Calculated properties

According to DFT-r2SCAN, CaAl2P2 in #166 has a mean atomic volume of 21.4 Å³ per atom.
At the DFT-PBEsol level, ordered Ge0.75Si0.25 in #51 (biaxially strained by +3% in the (010) plane) shows a mean atomic volume of 23.0 Å³ per atom.
At the DFT (LDA) level, AlP in #187 shows a mean atomic volume of 16.2 Å³ per atom.
Measurements on CoHf (Pm-3m) find a volume of 15.84 Å³/atom (diffraction). At the DFT-HSE06 level, B2 CoHf (remark: not the ground state) shows a mean atomic volume of 16.5 Å³ per atom.